{"compound": "orthorhombic ScTe3", "space_group": "Cmcm, orthorhombic", "method": "DFT (r2SCAN)", "magnetic moment [μB per atom]": 0.00}
{"compound": "CdZnO2", "space_group": "P3m1", "method": "r2SCAN, an upper bound", "ferroelectric double-well depth [meV per atom]": -18.1, "polarisation switching energy barrier E_b [meV per atom]": 75.4}
{"compound": "GeS", "space_group": "Cmcm", "experiment": "GeS (Pnma): electronic permittivity = 14.8 (along c)", "method": "HSE06, on the structure from rev-vdW-DF2", "electronic contribution to the relative permittivity at the HSE06 level": 17.00}
{"compound": "RbAuAl2Te4", "space_group": "P2/m", "method": "DFT (r2SCAN)", "magnetic moment [μB per atom]": 0.00}
{"compound": "monoclinic Pb3Bi2Te6", "space_group": "C2/m, monoclinic", "method": "r2SCAN, of the electrons alone, at long wavelengths", "optical birefringence": 0.475, "refractive index (RI)": 5.159}
{"compound": "orthorhombic BiNbO2(SeO3)2", "space_group": "Aem2, orthorhombic", "method": "a fit to the RPA's screening (on r2SCAN's bands)", "range-separation parameter of the model dielectric function [Å⁻¹]": 1.35}
{"compound": "orthorhombic RbAuO2", "space_group": "Pmmm, orthorhombic", "method": "hybrid DFT (HSE06)", "computed VBM–CBM gap [eV]": 2.88}
{"compound": "Cs4KSiBiAs2", "space_group": "P21/m", "system": "temperature: 300", "method": "Boltzmann equation in r2SCAN", "lattice thermal conductivity (κ_xx + κ_yy + κ_zz)/3 at 300 K in r2SCAN [W/m·K]": 0.24, "r2SCAN BTE phonon thermal conductivity κ_ph in the direction of poorest heat conduction at 300 K [W/m·K]": 0.17, "κ_ph anisotropy ratio (max/min, 300 K, r2SCAN-BTE)": 1.87, "mean phonon Γ/ω at 300 K (r2SCAN BTE) [%]": 5.35, "fractional contribution of intermode tunnelling to κ_ph at T = 300 K from the phonon Boltzmann equation in r2SCAN [%]": 33.35}
{"compound": "tetragonal CoRuSi2", "space_group": "P4/mmm, tetragonal", "method": "DFT (r2SCAN)", "shear modulus μ [GPa]": 99, "elastic modulus (E) [GPa]": 262}
{"compound": "TiNi4H", "space_group": "P4/mmm", "method": "DFT (r2SCAN)", "computed VBM–CBM gap [eV]": 0.00}
{"compound": "orthorhombic NaAgSb2", "space_group": "P2_12_12_1, orthorhombic", "method": "phonons at Γ and the response to a field (r2SCAN)", "low-frequency dielectric constant used as input to AMSET": 21.3, "effective polar-mode energy E_po [meV]": 11}
{"compound": "antiperovskite manganese nickel nitride", "method": "DFT (r2SCAN)", "energy gain of noncollinear order over the lowest collinear state [meV per magnetic atom]": 17.9, "stabilisation energy of non-collinear magnetic order at fixed crystal structure [meV per magnetic atom]": 23.2, "E(lowest coplanar or collinear) − E(noncoplanar) [meV per magnetic atom]": 0.0, "stabilization energy of the most stable spin configuration found, collinear or not, relative to the trial's own configuration [meV per magnetic atom]": 17.9, "angle between moments on the nearest non-collinearly aligned neighbours [degrees]": 120, "net moment per magnetic atom from an unconstrained noncollinear calculation [Bohr magnetons]": 0.00}
{"compound": "cubic NaFe2Rh3O8", "space_group": "P4_332, cubic", "system": "temperature: 300, grain: 50, mass of: Na, mass: 6.9", "method": "Boltzmann equation in r2SCAN+U, with Na's mass set to 6.9", "remark": "without scattering by spins", "directionally averaged κ_L at 300 K from the r2SCAN+U phonon BTE with one element's mass altered [W/m·K]": 31.92, "maximum directional κ_lat at T = 300 K from the phonon BTE with r²SCAN+U force constants and an artificial mass for one element [W/m·K]": 31.92, "κ_lat along the lowest-conductivity axis (T = 300 K, BTE, r²SCAN+U, mass of one atomic species changed) [W/m·K]": 31.92, "ratio of κ_ph in the most conductive direction to that in the least conductive at 300 K with one element assigned a different mass (BTE, r2SCAN with Hubbard U)": 1.00, "isotopically pure κ_lat at 300 K (orientational average, phonon BTE, r²SCAN+U, mass substitution on one element) [W/m·K]": 31.97, "a-axis lattice thermal conductivity at 300 K (BTE, r2SCAN+U, atomic mass of one element modified) [W/m·K]": 31.92}
{"compound": "triclinic LiMoOCl2F3", "space_group": "P-1, triclinic", "system": "(-112) surface plane", "method": "r2SCAN+rVV10", "surface energy σ [J m⁻²]": 0.23}
{"compound": "orthorhombic tin monoxide", "space_group": "Pmn2_1, orthorhombic", "method": "r2SCAN+rVV10", "shear modulus μ [GPa]": 15, "elastic modulus (E) [GPa]": 37}
{"compound": "NaCuAl2Te4", "space_group": "C2/m", "method": "DFT (r2SCAN)", "electronic contribution to the dielectric constant from r2SCAN": 6.15}